Calculated properties

PtPdCr6N2 (space group Fm-3m) by DFT-r2SCAN => density of electronic states g(E) within roughly 0.2 eV on either side of the Fermi level 1.307 states/eV per atom
ordered Cs0.5Rb1.5KAs (space group P3m1) by DFT-HSE06 => volume 42 Å^3/atom
Ca2Rh3As (space group R-3m), -0.5% biaxial strain in the (0001) plane by PET-OMAD-S (machine-learned potential) => strain energy per atom 0.595 meV atom⁻¹, mean biaxial stress (tension positive) -1.117 GPa
Sn2Ni5MnN2 (space group I4/mmm) by DFT-PBEsol => magnetization M 0.3 μ_B/atom
GaPO4 (space group I-4), +0.5% uniaxial strain along [110] by PBEsol+D3 => calculated energy band gap 4.6 eV [lab value: unstrained GaPO4 (P3121): band gap 7.1 eV]
Mn2YO6 (space group P-31m) by DFT-PBEsol => cell parameter a 4.861 Å, c-axis length 4.836 Å, density ρ 4.946 g cm⁻³, mean distance to the closest neighbouring atom 1.901 Å
ordered Cd0.5Zn0.5SiSb0.5P1.5 (space group P1) by DFT-r2SCAN => volume 22 Å^3/atom
RbICl2 (space group P6_3/mmc) by DFT-HSE06 => calculated minimum direct band gap 3.435 eV